Simulation summary

According to PET-OMat-S (machine-learned potential), CaRhSi (space group P4/nmm) has a bulk modulus of 61 GPa. According to mBJ+SOC, ordered Si₀.₅Sn₀.₂₅Ge₀.₂₅ (space group P4̄m2) ((1+1) SL) has a calculated band gap of 0.69 eV. According to GGA-PBEsol, ordered BaZr₀.₅Ti₀.₅O₃ (space group P4/mmm) ((1+1) SL) has a volume of 13.6 Å³/atom. According to r²SCAN, Cu2AlInBr8 (space group C2) (1 + 1 superlattice) has a mean electron mass of 0.52 m_e. According to GGA-PBEsol, MnFeIr₄Co₂ (space group Pmmm) ((1+1) SL) has a density of 16.73 g/cm³, a mean distance to the nearest neighbour of 2.577 Å, a lattice constant a of 3.564 Å, a lattice constant b of 3.725 Å, a lattice constant c of 7.457 Å and a mean distance from Mn to its 12 nearest neighbours of 2.597 Å. At the GGA-PBEsol level, a sheet of SnZnS2 (remark: doubtful) shows an ionization energy of 4.30 eV. At the WC level, VSnO₄ (space group Cmmm) ((1+1) SL) shows a largest spin moment on one atom of 0.882 μB. At the B3LYP level, AgGaSeS (space group Pmm2) (1 + 1 superlattice) shows a calculated band gap of 1.41 eV. When AgGaSeS (alloy, I-42d) is measured, the band gap is 2.33 eV (nanostructure, UV-vis absorption edge extrapolation). According to r²SCAN, WPt₄ (space group I4/m) has a volume of 15.3 Å³/atom. According to r²SCAN, La₂NiPtCu₄ (space group Pm) ((1+1) SL) has a volume of 18.8 Å³/atom. According to GGA-PBEsol, KNaCu2Te2 (space group P-3m1) has a bulk modulus of 35 GPa. At the PET-OMat-S (machine-learned potential) level, SrNi₃ (space group R3̄m) shows a bulk modulus of 73 GPa. At the GGA-PBEsol level, Cd₄Ag (space group I4/m) shows a density of states within about 0.4 eV of the Fermi level of 0.325 states/eV per atom. At the HSE level, Al₂TeSSe (space group Cc) shows a mean distance from Al to its 4 nearest neighbours of 2.445 Å. At the HSE level, ScTiCuAl3 (space group P-6m2) (2 + 2 superlattice) shows a density of states within about 0.4 eV of the Fermi level of 0.434 states/eV per atom. According to r²SCAN, LaScPd₂In₂ (space group P3̄m1) has a density of 7.732 g/cm³, a mean distance to the nearest neighbour of 2.890 Å, a lattice constant a of 4.707 Å, a lattice constant c of 7.012 Å and a mean distance from In to its 10 nearest neighbours of 3.051 Å. According to r²SCAN, Co₈FeAg (space group P2/c) ((2+2) SL) has a density of states within about 0.4 eV of the Fermi level of 0.731 states/eV per atom, a spin polarisation near the Fermi level of -63.64 % and a largest spin moment on one atom of 2.976 μB. At the HSE level, LiYbAg₂Sb₂ (space group P3̄m1) shows an energy of formation of -0.55 eV/atom. At the PET-OMAD-S+D3(BJ) (machine-learned potential) level, CsKBa2Sb2 (space group P-3m1) (1 + 1 superlattice) shows a volume of 36.4 Å³/atom. At the r²SCAN level, VAu₂ (space group C2/m) shows a volume of 16.1 Å³/atom. Measurements on VAu2 (Cmcm) find a volume of 15.93 Å³/atom (diffraction). According to MACE-MPA-0 (machine-learned potential), Zn2GaAl (space group C2/m) (remark: doubtful: it relaxed to a cell whose proportions differ from the given one's by over 8%) has a volume of 16.5 Å³/atom. At the Hartree-Fock level, LaGaTeSe (space group Pm) ((2+2) SL) shows a median energy of the optical transitions of 9.142 eV. At the DFT-LDA level, CsBaSb (space group P6₃/mmc) (remark: doubtful: it includes the strain energy of another functional's geometry) shows an energy of formation of -0.83 eV/atom. According to r²SCAN, ordered Cu₂GeSe₁.₅S₁.₅ (space group Pmm2) ((1+1) SL) has a mean distance from Se to its 4 nearest neighbours of 2.412 Å. According to r²SCAN, Nb2Pd3Pt3 (space group Pmmm) (1 + 1 superlattice) has a volume of 15.4 Å³/atom. According to GGA-PBEsol, ordered NbTaAl₀.₅Ga₀.₅ (space group P6̄m2) ((1+1) SL) has a volume of 16.6 Å³/atom. At the r²SCAN level, BaNiPdGa (space group P2/m) ((1+1) SL) shows an energy of formation of -0.50 eV/atom. At the MS-B86bl level, ordered Al₀.₅In₀.₅Se (space group Pmmn) ((2+2) SL) shows a volume of 25.4 Å³/atom. According to r²SCAN, Sr₄RhAu (space group Pmmn) ((2+2) SL) has a mean distance from Au to its 8 nearest neighbours of 3.287 Å. According to GGA-PBEsol, VMoC2 (space group P3m1) (4 + 4 superlattice) has a density of 7.330 g/cm³, a mean distance to the nearest neighbour of 2.130 Å, a lattice constant a of 2.870 Å, a lattice constant c of 21.72 Å, a mean distance from Mo to its 6 nearest neighbours of 2.180 Å and a mean distance from V to its 6 nearest neighbours of 2.105 Å. According to r²SCAN, ordered CdTe₀.₅S₀.₅Se₂ (space group C2/m) ((1+1) SL) has a density of states within about 0.4 eV of the Fermi level of 0.154 states/eV per atom. According to evGW@r2SCAN, Zn4TeSSe2 (space group P2221) (2 + 2 superlattice) (remark: doubtful: differences from other cells or methods may come from unequal k-meshes, smearings or other settings) has a calculated band gap of 2.53 eV.